{"compound": "Be2CdHgS4", "space_group": "P3m1, No. 156", "system": "(11-20) surface plane, film thickness 5.6 Å", "method": "PBEsol", "electron affinity [eV]": 4.0}
{"compound": "Na2HgO2", "system": "(110) film, about 7 Å thick, with Cu for the outermost Hg", "method": "PBE+D3(BJ)", "electron affinity [eV]": 4.0}
{"compound": "GeS", "space_group": "R3m, No. 160", "system": "(11-20) surface plane, film thickness 7.5 Å", "method": "PBEsol", "electron affinity [eV]": 4.0, "lab value": "GeS (Pnma): electron affinity = 4.11 eV (photoemission ionisation energy minus band gap)"}
{"compound": "Ge2SSe", "system": "neutral vacancy on the Se sublattice in a sheet, 32-atom supercell", "method": "PBEsol", "remark": "doubtful", "electron affinity [eV]": 3.7}